Calculations on V$_2$Rh$_3$O$_{10}$ [No. 14] with DFT-r2SCAN (remark: the magnetic order is undecided) yield a maximum local moment m$_{max}$ of 0.19 μB, a magnetisation μ$_{0M}$ of 0.06 T and an energy gain of the FM state over the most stable alternative spin configuration of 0.0 meV per magnetic atom. Calculations on WNbSrTe$_5$ [No. 125] with DFT-r2SCAN (remark: the magnetic order is undecided) yield a maximum local moment m$_{max}$ of 0.25 μB, a magnetisation μ$_{0M}$ of 0.01 T, a Fermi-level spin polarization magnitude of 4 % and an energy gain of the FM state over the most stable alternative spin configuration of 0.0 meV per magnetic atom. With DFT-r2SCAN, we obtain for diiron nitride (Fe$_2$N) [No. 2] a maximum local moment m$_{max}$ of 2.90 μB, a magnetisation μ$_{0M}$ of 1.19 T, a Fermi-level spin polarization magnitude of 33 % and an energy gain of the FM state over the most stable alternative spin configuration of -45.8 meV per magnetic atom. When Fe2N (Pbcn) is measured, the ordered moment is 0.06 μB (for Fe, average moment per Fe). When Fe2N (ζ, Pbcn) is measured, the saturation moment per atom is 0.033 μB (0 K). With DFT-r2SCAN, we obtain for IrRuCo$_2$ [No. 119] a maximum local moment m$_{max}$ of 1.86 μB, a magnetisation μ$_{0M}$ of 0.96 T, a Fermi-level spin polarization magnitude of 18 % and an energy gain of the FM state over the most stable alternative spin configuration of 25 meV per magnetic atom.